Ba2SrF6 in P-62m by r2SCAN => formation energy -4.2 eV/atom
orthorhombic RbSiF5 in Pna21, No. 33 by r2SCAN => formation energy -3.4 eV/atom
tetragonal thallium copper cobalt chloride Tl2CuCoCl6 in I4/m, No. 87 by r2SCAN+U+rVV10 => formation energy -1.0 eV/atom
hexagonal lithium thallium molybdenum oxide LiTlMoO4 in P63, No. 173 by r2SCAN => formation energy -2.0 eV/atom
cubic intermetallic MnPd3Be in Pm-3m, No. 221 by r2SCAN => formation energy -0.2 eV/atom
monoclinic Cs4P2O7 in C2, No. 5 by r2SCAN => formation energy -2.4 eV/atom
tetragonal rubidium iridium oxide Rb2IrO4 in I4/mmm, No. 139 by r2SCAN => formation energy -1.2 eV/atom
orthorhombic potassium barium manganese silicide K4Ba2MnSi2 in Amm2, No. 38 by r2SCAN => formation energy -0.2 eV/atom
rhombohedral Ba2SeI2 in R-3m, No. 166 by r2SCAN+rVV10 => formation energy -2.1 eV/atom
orthorhombic rubidium manganese zirconium fluoride RbMnZrF7 in Cmcm, No. 63 by r2SCAN+U => formation energy -3.6 eV/atom
monoclinic calcium magnesium molybdenum oxide Ca2MgMoO6 in P21/c, No. 14 by r2SCANh => formation energy -2.9 eV/atom
monoclinic potassium silver gold sulfide K2AgAuS2 in C2/c, No. 15 by PBEsol => formation energy -0.6 eV/atom
cubic zirconium aluminum oxide Zr3AlO in Pm-3m, No. 221 by PBEsol => formation energy -1.3 eV/atom
Li2Lu2FeO5 in Cm by r2SCAN+U => formation energy -2.9 eV/atom
tetragonal intermetallic LuIrBe in P4/nmm, No. 129 by r2SCAN => formation energy -0.8 eV/atom
cubic phosphorus(V) oxide in I-43m, No. 217 by r2SCAN+D4 => formation energy -2.1 eV/atom [observed: P4O10 (hexagonal, R3c): formation enthalpy = -2984 kJ/mol (single crystal, 298.15 K, relative to white phosphorus)]
Na9Fe3S8 in Cm by r2SCAN => formation energy -1.1 eV/atom
orthorhombic barium lutetium nickel oxide BaLu2NiO5 in Immm, No. 71 by PBE => formation energy -2.7 eV/atom
cubic cesium protactinium selenide CsPaSe3 in Pm-3m, No. 221 by PBEsol => formation energy -1.4 eV/atom
orthorhombic intermetallic Li9Rh4Cd2In5 in Pmm2, No. 25 by r2SCAN+rVV10 => formation energy -0.3 eV/atom
Ba3CrS5 in I4/mcm by PBE => formation energy -1.6 eV/atom
orthorhombic intermetallic ScPd2Au7 in Cmmm, No. 65 by r2SCAN => formation energy -0.4 eV/atom
hydrophilite (calcium dichloride) by r2SCAN => formation energy -2.7 eV/atom [observed: formation enthalpy = -795.4 kJ/mol (quoted from a thermochemical compilation)]
trigonal iron tantalum selenide FeTa2Se6 in P-31m, No. 162 by r2SCAN+rVV10 => formation energy -0.7 eV/atom